First-principles data

MnFe4Pd2Ni (P4/mmm) (under uniaxial strain of +2.4% in the [100] direction) was studied in PET-OMat-S (machine-learned potential), where its average volume per atom equals 12.6 A^3/atom.

Within LDA, InGaPAs (Cm) (+2% uniaxial strain along [001]) is found to have an average volume per atom of 23.8 A^3/atom.

Cu4Rh2NiAl7 (C2/m) was studied in HSE06, where its average volume per atom equals 13.0 A^3/atom.

Within TM, cubic BaZrO3 (Pm-3m) (-1% biaxial strain in the (110) plane) is found to have an average volume per atom of 14.7 A^3/atom. When unstrained BaZrO3 (Pm-3m) is measured, the volume is 14.73 Å³/atom (diffraction).

Within AM05, K3CrO8 (I-42m) is found to have an average volume per atom of 14.5 A^3/atom. Experiment gives it a volume of 14.14 Å³/atom (173 K, diffraction).

PbHg2ZnTe4 (P-4m2) was studied in r²SCAN+rVV10+SOC, where its average volume per atom equals 35.4 A^3/atom.

Within HSE06, Ca2ScSbO6 (Fm-3m) is found to have an average volume per atom of 12.7 A^3/atom.

Within r2SCAN, Cs2LuScS4 (R-3m) is found to have an average volume per atom of 26.9 A^3/atom.

V2MnIr9 (P4/mmm) was studied in HSE06 (remark: not the ground state), where its average volume per atom equals 13.8 A^3/atom.

Within LDA, MnFe2Pb3 (Cmmm) is found to have an average volume per atom of 18.2 A^3/atom.

In3Ga2SbAs4 (Cm) was studied in PET-OMAD-S (machine-learned potential), where its average volume per atom equals 27.0 A^3/atom.

Within PBEsol, silver gallium ditelluride (P3m1) is found to have an average volume per atom of 26.4 A^3/atom. When AgGaTe2 (I-42d) is measured, the volume is 29.51 Å³/atom (diffraction).

Within optPBE-vdW, FeCoNi2 (I4/mmm) (-1.2% (001) biaxial strain) is found to have an average volume per atom of 11.0 A^3/atom.

Within PBEsol, AuSi4Sb2 (C2/m) (+1% (001) biaxial strain) is found to have an average volume per atom of 21.4 A^3/atom.

Within r2SCAN, Nb3Mo3SiGe (R3) is found to have an average volume per atom of 15.7 A^3/atom.

Within PBEsol, lithium thioantimonate(III) (R-3) is found to have an average volume per atom of 19.8 A^3/atom.

Within SevenNet-l3i5 (machine-learned potential), SrMnTeO6 (P312) is found to have an average volume per atom of 14.0 A^3/atom.

Within PBEsol, Ni9AuSn2 (P4/mmm) is found to have an average volume per atom of 12.3 A^3/atom.

Na6CdSn2 (C2/m) (-2% (100) biaxial strain) was studied in r2SCAN, where its average volume per atom equals 28.0 A^3/atom.

Within r²SCAN+D3(BJ), tungsten(IV) sulfide (P-6m2) is found to have an average volume per atom of 18.5 A^3/atom. As measured, WS2 (R3m) has a volume of 17.74 Å³/atom (diffraction).

Within BEEF-vdW, RuSiO4 (Cmmm) is found to have an average volume per atom of 9.4 A^3/atom.

Within SevenNet-l3i5 (machine-learned potential), TiNbNi2Zn2 (P-3m1) (+0.75% (0001) biaxial strain) is found to have an average volume per atom of 14.1 A^3/atom.

V4Ta5 (I4/mmm) was studied in PBEsol, where its average volume per atom equals 15.6 A^3/atom.

Within TPSS, ScZrTaO6 (P-31c) is found to have an average volume per atom of 12.3 A^3/atom.